* 1T-NbSe2 (P-3m1), -1.2% uniaxial strain along [11-20]: r²SCAN+rVV10 average volume per atom 21.9 Å3/atom [measured: unstrained NbSe2 (P-6m2): volume = 21.56 Å³/atom (diffraction)]
* HfZrTiTe6 (Cm), +2% uniaxial strain along [010]: rev-vdW-DF2 average volume per atom 29.1 Å3/atom
* Bi2TeSeS (C2/m): PET-OMat-S+D3(BJ) (machine-learned potential) average volume per atom 29.1 Å3/atom
* Ta4N5 (I4/m): PBEsol average volume per atom 11.0 Å3/atom
* Co2Ni2AgAl5 (P2/m), at 2 GPa: r²SCAN average volume per atom 12.2 Å3/atom
* CsYS2 (R-3m): LAK average volume per atom 29.8 Å3/atom
* YHfPt2 (P4/mmm): SOGGA average volume per atom 19.1 Å3/atom
* PbSn2Se3 (Immm), +1.5% biaxial strain in the (001) plane: optPBE-vdW average volume per atom 29.6 Å3/atom
* MnNiSe2O8 (P-3m1): PBEsol (remark: not the ground state) average volume per atom 12.6 Å3/atom
* CuAuBi2Te6 (Cm), +1.6% uniaxial strain along [001]: CHGNet 0.3.0 (machine-learned potential) (remark: doubtful: it relaxed to a cell whose proportions differ from the given one's by over 8%) average volume per atom 32.7 Å3/atom
* CsAu2As (Cmcm): LDA average volume per atom 30.6 Å3/atom
* Y2Au2In (P4/mbm): PBEsol average volume per atom 22.7 Å3/atom
* silver tetrachloroaurate (C2/m), +1.5% uniaxial strain along [001]: rev-vdW-DF2 average volume per atom 26.3 Å3/atom [measured: unstrained AgAuCl4 (C2/c): volume = 24.88 Å³/atom (diffraction)]
* Bi2O2Te (I4/mmm): r²SCAN-L average volume per atom 20.5 Å3/atom
* Hf2RuNiBi2 (I-42d): r²SCAN average volume per atom 20.8 Å3/atom
* anti-CdI2-type dititanium oxide, -1% uniaxial strain along [1-100]: GFN1-xTB (tight binding) average volume per atom 12.5 Å3/atom